formula	space group	theory	density [g/cm³]	mean distance to the nearest neighbour [Å]	lattice constant a [Å]	lattice constant c [Å]	mean distance from the Zn site to its 2 nearest neighbours [Å]	measured
K4ZnP2	R-3m, rhombohedral	PBE	1.925	2.852	5.675	26.32	2.223	a = 5.664, c = 26.101 Å (diffraction)